Simulation summary

Formula & Symmetry & System & Method & Remark & Result & measured \\
\hline
ZnCdO₂ & I4̄2d & pressurized to 12 GPa & DD-r2SCANH & - & calculated bandgap 1.9 eV & - \\
AgBS2 & C2/m & on the lattice of AgBSe2 & DFT (PBEsol) & without LO-TO splitting & highest-frequency Γ mode without LO–TO splitting 734 cm-1 & - \\
MgTi₂Pt₂ & Immm & - & DFT (PBEsol) & - & formation energy -0.6 eV per atom & - \\
LuAgO₂ & P6₃/mmc & - & DFT (r2SCAN) & - & volumetric mass density 8.379 g/cm³; average nearest-neighbor distance 2.107 Å; cell length a 3.400 Å; unit-cell edge length c 12.46 Å; average distance from the Ag site to its 2 nearest neighbors 2.068 Å & - \\
AlSiSe & R-3m & - & RPA@r2SCAN & doubtful: it includes the strain energy of another functional's geometry & formation energy -0.6 eV per atom & - \\
AgCuAl₆ & P4/mmm & - & MACE-MPA-0 (machine-learned potential) & - & bulk modulus K 85 GPa & - \\
CaCN2 & R-3m & - & DSH & - & calculated bandgap 6.1 eV & - \\
ScPt₂Zn₂Ga₂ & R3̄m & - & DFT (PBEsol) & - & calculated bandgap 0.0 eV & - \\
Pd₃AuZn₄ & P4/mmm & - & DFT (PBEsol) & without LO-TO splitting & highest-frequency Γ mode without LO–TO splitting 211 cm-1 & - \\
zinc-blende SiGe & - & pressurized to 6 GPa & DFT (PBEsol) & - & calculated lowest direct bandgap 2.304 eV & - \\
Rb₂NaCaF₆ & Fm3̄m & pressurized to 3 GPa & DFT (r2SCAN) & doubtful: a missing or small moment may come from starting with too little spin, or none & D(E) averaged from about 0.2 eV below to about 0.2 eV above E_F 1.945 states/eV per atom & - \\
SnSiGe₂ & P3m1 & - & DFT (PBEsol) & without LO-TO splitting & highest-frequency Γ mode without LO–TO splitting 385 cm-1 & - \\
CdHgSTe & Cm & - & PET-OMAD-S (machine-learned potential) & without LO-TO splitting & highest-frequency Γ mode without LO–TO splitting 273 cm-1 & - \\
Na₄Br₃Cl & Amm2 & - & DFT (r2SCAN) & - & volume per atom 35 Å^3/atom & - \\
Sr₃CaS₂O₂ & P4/mmm & - & DFT (PBEsol) & - & average electronic part of the relative permittivity 4.635; mean long-wavelength refractive index 2.153; extraordinary minus ordinary refractive index -0.011 & - \\
LaMgAg₂In₂ & P3̄m1 & - & HISS & without LO-TO splitting & highest-frequency Γ mode without LO–TO splitting 188 cm-1 & - \\
Pd₄CuAl₃ & P4/mmm & - & PET-MAD-S 1.6 (machine-learned potential) & - & volume per atom 14 Å^3/atom & - \\
Sb₄Se₃ & R3̄m & +2% strain applied along the [11̄00] axis & r2SCAN+D3(BJ) & - & cell length a 4.173 Å; unit-cell edge length c 40.12 Å; volumetric mass density 6.035 g/cm³; average nearest-neighbor distance 2.853 Å; min. Se–1NN distance 2.811 Å; distance from Se to its farthest first-shell neighbor 3.003 Å & - \\
NbGa & Cmcm & - & DFT (PBEsol) & - & Poisson's ratio from the Hill-averaged bulk and shear moduli 0.295; longitudinal sound velocity v_l (polycrystalline) 5.781 km/s; polycrystalline transverse sound velocity 3.117 km/s; θ_D^el 409.7 K & - \\
Li₃Sc₃Ag₃Al₂Ga & Imm2 & (001) plane strained biaxially by -1% & PET-MAD-S 1.6 (machine-learned potential) & - & total energy per atom referenced to zero strain 0.853 meV per atom; direction-averaged in-plane stress σ_ip (positive for tension) -0.811 GPa & - \\
manganese aluminum germanide & Pnma & lattice fixed to that of MnAlSi & DFT (PBEsol) & without LO-TO splitting & highest-frequency Γ mode without LO–TO splitting 491 cm-1 & - \\
CdTiO3 & R3c & - & DFT (r2SCAN) & without LO-TO splitting & highest-frequency Γ mode without LO–TO splitting 791 cm-1 & CdTiO3 (R-3): highest zone-centre phonon = 694 cm⁻¹ (powder, Raman spectroscopy) \\
ZrTaGa & P4/nmm & - & hybrid DFT (HSE06) & - & D(E) averaged from about 0.2 eV below to about 0.2 eV above E_F 0.581 states/eV per atom & - \\
AsSCl & P2₁/m & - & HSE06+D3 & without LO-TO splitting & highest-frequency Γ mode without LO–TO splitting 394 cm-1 & - \\